Simulation summary

Formula	Space group	System	Functional	Remark	Result	lab value
CsCl-type CaTl	Pm-3m	+2.25% shear strain between [001] and [110]	PET-OMat-S (machine-learned potential)	-	E$_{strain}$ 1.320 meV atom⁻¹; shearing stress (τ) 0.623 GPa	-
hcp Y	P63/mmc	-	r2SCAN	-	D$_{calc}$ 4.408 g/cm³; average nearest-neighbor distance 3.554 Å; unit-cell edge length a 3.686 Å; lattice constant c 5.694 Å; average distance from the Y site to its 12 nearest neighbors 3.620 Å	density = 4.48 g/cm³ (hcp, 293 K), a = 3.65, c = 5.73 Å (hexagonal)
VTa$_2$N$_3$	P$\bar{6}$, #174	-1.5% biaxial strain in the (0001) plane	LDA	-	ε$_{zz}$ (z normal to the (0001) plane) 0.721 %	-
hafnium(IV) silicate	P2, #3	-	PBE	-	cell volume per atom 18.5 Å³/atom	HfSiO4 (I41/amd): volume = 10.73 Å³/atom (diffraction)
AlGa$_2$As$_3$	P3m1, #156	-1.5% biaxial strain in the (0001) plane	GFN1-xTB (tight binding)	without LO-TO splitting	highest phonon wavenumber at q = 0 (without LO–TO splitting) 334 cm-1	-
BIT	C2/m, #12	at 4 GPa	PBE	-	unit-cell edge length a 5.471 Å; b 5.397 Å; lattice constant c 16.61 Å; D$_{calc}$ 8.006 g/cm³; average nearest-neighbor distance 1.999 Å; smallest first-neighbour distance of oxygen 1.774 Å	Bi4Ti3O12 (orthorhombic, Aea2) at ambient pressure: density = 7.85 g/cm³
Ti$_2$SiTe$_6$	C2/m, #12	+2% biaxial strain in the (001) plane	rev-vdW-DF2	-	mean density of states in a window of roughly ±0.2 eV centred on E$_F$ 0.428 states/eV per atom; average in-plane stress (tensile positive) 1.729 GPa	-
ZrVCN	P3m1, #156	-	RPBE	-	net magnetization 0.08 μ_B/atom	-
Ti$_2$NbHfSi$_4$	Pmmm, #47	-0.75% biaxial strain in the (100) plane	MACE-MPA-0 (machine-learned potential)	-	cell volume per atom 15.6 Å³/atom	-
Mg4CdS5	R3m	-	PBE	-	formation energy per atom -1.26 eV per atom	-
In4AsSb3	P-4m2	at 3 GPa	PBE+D3(BJ)	-	cell volume per atom 31.8 Å³/atom	-
ZnAl2Se4	Fd-3m	-	PET-OMAD-S (machine-learned potential)	-	G$_{VRH}$ 36.55 GPa; Hill-averaged Young's modulus 93.78 GPa; second-order elastic constant C$_{11}$ 99.37 GPa; second-order elastic constant C$_{12}$ 58.29 GPa; second-order elastic constant C$_{44}$ 53.75 GPa; Poisson's ratio ν$_H$ in the Hill approximation 0.283	-
ordered Ba$_{0.5}$Sr$_{0.5}$Hf$_{0.5}$Ti$_{0.5}$O$_3$	Pmmm, #47	+1% biaxial strain in the (001) plane, other dimensions held	PBE	-	E$_{strain}$ 2.994 meV atom⁻¹; average in-plane stress (tensile positive) 3.715 GPa	-
CuSbF$_2$Cl$_2$	P4mm, #99	-	LAK	-	mean density of states in a window of roughly ±0.2 eV centred on E$_F$ 0.109 states/eV per atom	-
CrAgSSe	R3m, #160	+0.5% uniaxial strain along [0001]	LDA	-	largest local spin magnetic moment μ$_{spin}$ 3.178 μB	-
CdNiO2	Fd-3m	-	PBE	-	largest local spin magnetic moment μ$_{spin}$ 1.529 μB	-
Nb$_2$LaKO$_6$	P4/mmm, #123	-	PBE	-	formation energy per atom -2.92 eV per atom	-
manganese monotelluride	Cmcm, #63	-1.2% uniaxial strain along [010]	MACE-MPA-0 (machine-learned potential)	doubtful: it relaxed to a cell whose proportions differ from the given one's by over 8%	cell volume per atom 23.9 Å³/atom	unstrained MnTe (P63/mmc): volume = 26.62 Å³/atom (diffraction)
In2AlAs2P	P3m1	at 3 GPa	PBEsol	-	electron effective mass 0.06 mₑ	-
Na4CuO3	Cc	-	PBEsol	-	net magnetization 0.12 μ_B/atom	-
ScInN2	C2/m	-	PET-OMat-S (machine-learned potential)	-	cell volume per atom 12.3 Å³/atom	-
Mo$_2$Al$_3$	Fmmm, #69	-	TPSS	-	mean density of states in a window of roughly ±0.2 eV centred on E$_F$ 0.426 states/eV per atom	-
Mo$_3$S$_4$Te$_2$	-	nanosheet, -0.8% uniaxial strain along a shortest lattice vector	PBE0@PBE	-	theoretical E$_g$^dir 2.838 eV	-
PdAgNaH$_4$	I$\bar{4}$m2, #119	-	PBE	-	unit-cell edge length a 5.157 Å; lattice constant c 6.164 Å; D$_{calc}$ 4.889 g/cm³; average nearest-neighbor distance 1.870 Å	-
Pb3Cd3S2Se4	P4mm	+1.6% biaxial strain in the (110) plane	PET-OMat-S (machine-learned potential)	-	cell volume per atom 26.9 Å³/atom	-
perovskite lanthanum vanadium trioxide	Pnma, #62	-1% biaxial strain in the (001) plane	PBEsol	-	net magnetization 0.40 μ_B/atom	-
PbSc2B2O7	R32	-	vdW-DF-cx	doubtful: it includes the strain energy of another functional's geometry	formation energy per atom -2.70 eV per atom	-
ordered Cd$_{0.5}$Hg$_{0.5}$Te	P3m1, #156	+0.5% biaxial strain in the (0001) plane	PET-MAD-S 1.6+D3(BJ) (machine-learned potential)	without LO-TO splitting	highest phonon wavenumber at q = 0 (without LO–TO splitting) 146 cm-1	-
BaPt2Se3	P41212	-	SevenNet-l3i5 (machine-learned potential)	without LO-TO splitting	highest phonon wavenumber at q = 0 (without LO–TO splitting) 270 cm-1	-
VYSe$_4$	P3m1, #156	-	PBE+D3(BJ)	doubtful	formation energy per atom -0.85 eV per atom	-
Mn$_4$CdS$_5$	R$\bar{3}$m, #166	-	PW91	-	net magnetization 1.75 μ_B/atom	-
GaB$_5$N$_5$Sb	P3m1, #156	-	r²SCAN+rVV10	-	D$_{calc}$ 4.342 g/cm³; average nearest-neighbor distance 1.731 Å; unit-cell edge length a 2.657 Å; lattice constant c 19.74 Å; average distance from the Sb site to its 3 nearest neighbors 2.589 Å	-